First-principles data

NaPb2LaTi4O12 in P-42m was studied in PBE0, where its calculated lowest direct band-gap energy E_dir equals 3.705 eV.
CuAu-type InGaP2 was studied in LDA, where its calculated lowest direct band-gap energy E_dir equals 0.849 eV. In experiments on InGaP2 (alloy, F-43m), the band gap is 1.9 eV (295 K).
Within vdW-DF-C09, zirconium titanium oxide (Zr3TiO8) in I-42m ((110) plane strained biaxially by +1%) is found to have a calculated lowest direct band-gap energy E_dir of 3.466 eV.
Within HSE06@PBE, GeSn2N4 in Pm is found to have a calculated lowest direct band-gap energy E_dir of 1.686 eV.
zirconium ruthenium nitride (ZrRuN2) in R-3m was studied in PBEsol, where its calculated lowest direct band-gap energy E_dir equals 0.719 eV.
TaO2H in P4/mmm was studied in HSE06@PBE, where its calculated lowest direct band-gap energy E_dir equals 2.792 eV.
Within HSE06@PBE, germanium disulfide in P6222 (fixed SiS2 cell) is found to have a calculated lowest direct band-gap energy E_dir of 2.377 eV.
HfSi2O6 in C222 was studied in LDA, where its calculated lowest direct band-gap energy E_dir equals 4.944 eV.